DFT results

Task: estimate the DFT (r2SCAN) result for triclinic Pd4Cu5Ge [P-1, no. 2].
Answer: r²SCAN adsorption energy of H -0.50 eV, r²SCAN adsorption energy of S -1.652 eV and r2SCAN adsorption energy of H relative to that of S 1.15 eV

Q: What does DFT (r2SCAN) give for the (0001) surface plane of rhombohedral Na2Mg3Br8 [R-3m, no. 166]?
A: The ionization potential (IP) is 5.8 eV.

Task: estimate the DFT (r2SCAN) result for the Se_i defect in triclinic Zr7N8 [P-1, no. 2] (remark: with the framework broken).
Answer: binding energy (BE) of one additional Se atom -2.98 eV

Task: estimate the r2SCAN+rVV10 result for triclinic Bi7WAs8S24 [P1, no. 1].
Answer: compression modulus 43 GPa

Task: estimate the r2SCANh result for Ga15Mo8AsO48 [Fmm2].
Answer: calculated density 6.01 g/cc and ΔE vs. competing phases 71 meV per atom

Task: estimate the r2SCAN+rVV10 result for 1T-HfS2 [P-3m1] (remark: without LO-TO splitting).
Answer: top zone-centre optical mode 335 cm^-1
As measured, HfS2 (P-3m1) has a highest zone-centre phonon of 336 cm⁻¹ (single crystal, Raman scattering).

Task: estimate the QSGW result for tetragonal Ba5Bi2O2 [P4/mmm, no. 123].
Answer: minimum vertical gap Eg,dir in qsGW 1.32 eV

Task: estimate the r2SCAN+rVV10 result for wadsleyite (Mg2SiO4) [Imma].
Answer: G-modulus 117 GPa and Young's modulus (Y) 287 GPa
When it is measured, the shear modulus is 115 GPa (wadsleyite, single crystal, 298 K, anhydrous, Brillouin scattering). When Mg2SiO4 (Pnma) is measured, the Young's modulus is 198 GPa (296 K, from the bulk modulus and Poisson's ratio measured by Chung).

Q: What does DFT (r2SCAN) give for the (310) surface plane of cubic Co3PdN [Pm-3m, no. 221]?
A: The surface energy γ is 2.1 J/m^2.

Q: What does r2SCAN+D4 give for CdI2-type zirconium(IV) telluride?
A: The sliding energy barrier is 2.86 meV/Å² and the interlayer sliding barrier (at the harder gap if there are two) is 2.86 meV/Å².

Q: What does hybrid DFT (HSE06) give for orthorhombic distrontium cerium oxide (Sr2CeO4) [Pbam, no. 55]?
A: The net magnetic moment μ is 0.0 μ_B/atom.

Task: estimate the r2SCAN (on a learned potential's structures, which DFT didn't relax again where its forces were small, with any size correction from that potential's own relaxations) result for Ba5Ti2W2O15 [P-3m1] (remark: here with no correction for the supercell's size).
Answer: copper interstitial migration energy along the most favorable pathway 1.516 eV

Q: What does DFT (r2SCAN) give for tetragonal Ti4OsBi2 [I4/mcm, no. 140]?
A: The compression modulus is 89 GPa.

Q: What does DFT (r2SCAN) give for orthorhombic Cu5Al6 [Immm, no. 71]?
A: The rms Fermi velocity is 8.95 10⁵ m/s.

Q: What does RPBE give for the (010) surface plane of orthorhombic YNiGe2 [Cmcm, no. 63] (slab: large)?
A: The RPBE adsorption energy of S is -1.78 eV.

Task: estimate the r2SCAN+rVV10 result for the Vac_Te^0 defect in rhombohedral Sb8Te9 [R-3m, no. 166].
Answer: change in net magnetic moment per vacancy 0.00 μ_B

Q: What does r2SCAN+rVV10 give for SrSn3Te4 [P4/mmm]?
A: The calculated density is 5.96 g/cc, the ΔE vs. competing phases is 28 meV per atom and the cohesive energy (E_coh) is 3.49 eV/atom.

Task: estimate the DFT (r2SCAN) result for the (111) surface plane of tetragonal HfMoAl6 [P4/mmm, no. 123].
Answer: surface energy γ 1.7 J/m^2

Q: What does G0W0 from r2SCAN give for Ca2Ge3O8 [C2/m]?
A: The computed difference between the direct and fundamental G0W0 band gaps without excitonic effects is 0.34 eV.

Q: What does DFT (r2SCAN) give for the (011) surface plane of orthorhombic CaAl2Se4 [Cccm, no. 66]?
A: The ionization potential (IP) is 6.6 eV.

Task: estimate the r2SCAN+rVV10 result for the Vac_Te^0 defect in orthorhombic K2Cu2ZrTe4 [Fmm2, no. 42] (Te-rich limit).
Answer: E_form 3.0 eV

Q: What does DFT (r2SCAN) give for monoclinic MoSb2Se [P21/c, no. 14]?
A: The atomic volume is 25 Å^3/atom.

Q: What does DFT (PBEsol) give for hexagonal TiPtAl [P63/mmc, no. 194]?
A: The calculated density is 9.96 g/cc, the ΔE vs. competing phases is -55 meV per atom and the DOS at EF is 0.68 per eV per atom.

Task: estimate the hybrid DFT (HSE06) result for monoclinic Na7Al2Sb5 [P21/m, no. 11].
Answer: computed Eg^dir 0.92 eV and computed Eg (with SOC) 0.73 eV

Task: estimate the DFT (r2SCAN) result for orthorhombic Sr2PtZn3 [Fmmm, no. 69].
Answer: calculated density 6.49 g/cc, ΔE vs. competing phases 23 meV per atom, cohesive energy (E_coh) 2.77 eV/atom and DOS at EF 0.45 per eV per atom

Q: What does band alignment in G0W0 (on r2SCAN's bands) give for the (010) surface plane of orthorhombic barium digermanate (BaGe2O5) [Cmce, no. 64]?
A: The G0W0 ionization potential is 7.03 eV and the G0W0 electron affinity is 2.33 eV.

Q: What does r2SCAN+rVV10 give for cubic Sc3BiO [Pm-3m, no. 221]?
A: The calculated density is 6.64 g/cc, the ΔE vs. competing phases is 239 meV per atom, the cohesive energy (E_coh) is 5.08 eV/atom and the DOS at EF is 1.05 per eV per atom.

Task: estimate the DFT (r2SCAN) result for hexagonal ScCd3 [P63/mmc, no. 194].
Answer: G-modulus 28 GPa and Young's modulus (Y) 75 GPa

Task: estimate the r2SCAN, with faces that a learned potential relaxed and DFT didn't result for LiInSi2O6 pyroxene (face: (1 1 -1)).
Answer: nanoparticle formation energy ΔEf at a size of 5 nm, using slab models relaxed only with a machine-learned interatomic potential -2.538 eV/atom

Q: What does hybrid DFT (HSE06) give for BaSnS3 [P212121]?
A: The computed Eg^dir is 3.30 eV, the computed Eg (with SOC) is 3.27 eV, the calculated density is 3.88 g/cc and the ΔE vs. competing phases is 5 meV per atom.
In the lab, BaSnS3 (monoclinic) shows a density of 4.14 g/cm³ (experimental).

Q: What does DFT (r2SCAN) give for tetragonal Sc4Rh3Cu [P4/mmm, no. 123]?
A: The compression modulus is 132 GPa.

Q: What does DFT (r2SCAN) give for orthorhombic ScZr2Sb [Cmcm, no. 63]?
A: The E_form is -0.6 eV/atom.